C5H9O4PS (Pna21): calculated and measured properties

Volume: calculated: r2SCAN+rVV10 9.31 Å³/atom | lab: 10.00 Å³/atom (292 K, diffraction)